Calculated properties

According to r2SCAN+rVV10, Ga2BaSiSe6 (space group P1) has a volume of 26.2 Å³ per atom.
According to r2SCAN+rVV10, Cd3Cs2Te4 (space group Ibam) has a volume of 37.9 Å³ per atom. When Cd3Cs2Te4 (Ibam) is measured, the volume is 37.08 Å³/atom (diffraction).